Computed values

When the (0001) face of rhombohedral InGaO3 [R-3] (9.4 Å film) is calculated with vdW-DF-C09, the E_vac − E_CBM is 4.6 eV.
When a neutral La interstitial in trigonal La2O3 [P-3m1] (under -1% of biaxial strain in the (0001) plane, 30-atom cell, La-rich) is calculated with DFT-PBEsol, the ΔEf is 5.0 eV.
When the (001) face of monoclinic MgSiO3 [C2/m] (16.7 Å film) is calculated with DFT (r2SCAN), the E_vac − E_CBM is 2.8 eV.
We ran r²SCAN+rVV10 on a neutral Mo-site vacancy (next to 6 Se) in monoclinic W2Mo2SSe7 [Pm] (24-atom cell) and found that its calculated widest band gap in the vicinity of the Fermi level is 0.208 eV and its calculated electronic gap between occupied and empty levels is 0.000 eV.
We ran DFT (r2SCAN) on rock-salt LaSe and found that its atomic volume is 28 Å³/atom. As measured, it has a volume of 27.60 Å³/atom (diffraction).
We ran DFT-PBEsol on the (101) face of tetragonal Hf2Ge [I4/mcm] (4.1 Å film) and found that its density of states N(E) averaged over approximately EF ± 0.2 eV is 1.138 states/eV per atom.
We ran DFT-PBEsol on the (11-20) face of rhombohedral CdHgTe2 [R3m] (9.4 Å film) (remark: doubtful: it includes the strain energy of another functional's geometry) and found that its surface energy per unit area is 0.2 J/m².
When hexagonal BiTeI [P6_3mc] is calculated with PBE+D3(BJ), the calculated widest band gap in the vicinity of the Fermi level is 1.155 eV and the calculated electronic gap between occupied and empty levels is 1.155 eV. Experiment gives BiTeI (P3m1) an optical gap of 0.45 eV (295 K, indirect edge, includes participating phonon energy, absorption edge).
We ran DFT (r2SCAN) on the (11-20) face of rhombohedral Al2PAs [R3m] (3.9 Å film) (remark: doubtful: it includes the strain energy of another functional's geometry) and found that its surface energy per unit area is 0.7 J/m².
We ran rSCAN on a neutral C-site vacancy in monoclinic CaCN2 [C2/m] (under -0.5% of biaxial strain in the (0001) plane, 32-atom cell) (remark: doubtful) and found that its net spin magnetization integrated over the cell is 2 μB.
We ran DFT (r2SCAN) on As substituting for S (site 2 of 3) in Cd5ZnS5Se [P2] (1 in 10) (remark: doubtful) and found that its net spin magnetization integrated over the cell is 0.333 μB and its highest spin magnetic moment among all atomic sites is 0.082 μB.
We ran DFT-PBEsol on monoclinic ScAlO3 [C2/m] and found that its average distance between Al and its 4 nearest neighbours is 1.787 angstrom.
When ZrCuSi2 [P4/nmm] is calculated with DFT-PBEsol, the a is 3.674 angstrom, the unit-cell parameter c is 8.968 angstrom, the crystal density is 5.786 g cm⁻³, the mean nearest-neighbour distance is 2.529 angstrom and the shortest interatomic distance d_min is 2.394 angstrom.
When the (100) surface of In3Al2P5 [I-4m2] (6.1 Å film) is calculated with DFT-PBE (remark: doubtful: it includes the strain energy of another functional's geometry), the surface energy per unit area is 0.7 J/m².
We ran MACE-MPA-0 (machine-learned potential) on Ga2Al2GeO8 [C2/m] and found that its minimum optical phonon frequency ω_min at the Γ point (imaginary modes negative) is 109.9 1/cm.
We ran DFT-PBE on orthorhombic ZrPtGe2 [Pmn2_1] and found that its a is 4.111 angstrom, its unit-cell parameter b is 6.270 angstrom, its unit-cell parameter c is 5.605 angstrom, its crystal density is 9.922 g cm⁻³, its mean nearest-neighbour distance is 2.614 angstrom and its shortest interatomic distance d_min is 2.556 angstrom.
When a sheet of NiIBr [R3m] (1 layer) is calculated with DFT (LDA) (remark: doubtful), the E_vac − E_CBM is 4.9 eV.
We ran DFT-PBEsol on an isolated sheet of MoTe2 and found that its E_vac − E_VBM is 4.9 eV.
When monoclinic MgZnCd8Se10 [Pm] is calculated with PET-OMAD-S (machine-learned potential), the heat of formation is -0.6 eV atom⁻¹.
We ran PET-OMat-S (machine-learned potential) on hexagonal CoCu [P6_3/mmc] and found that its elastic stiffness constant C44 is 54.11 GPa, its Poisson's ratio (Voigt–Reuss–Hill average) is 0.324, its polycrystalline longitudinal sound velocity is 5.390 km s⁻¹, its polycrystalline transverse sound velocity is 2.751 km s⁻¹ and its Debye characteristic temperature from elastic data is 408.7 K.
When the (100) face of monoclinic WMoSi4 [C2/m] (7.8 Å film) is calculated with DFT-PBE, the work function Φ is 4.5 eV.
When orthorhombic PdNiGeSi [Pmn2_1] is calculated with DFT-PBE, the heat of formation is -0.4 eV atom⁻¹.
We ran DFT (r2SCAN) on ScNbSe4 [P2/m] and found that its density of states N(E) averaged over approximately EF ± 0.2 eV is 0.173 states/eV per atom.
We ran DFT-PBE on a (110) thin film of InP (about 8 Å thick, with Sb for the outermost P) and found that its mean nearest-neighbour distance is 2.607 angstrom, its separation of the outermost nuclei along the surface normal is 7.620 angstrom and its distance from a substituted site to the nearest host atom in the film is 2.776 angstrom.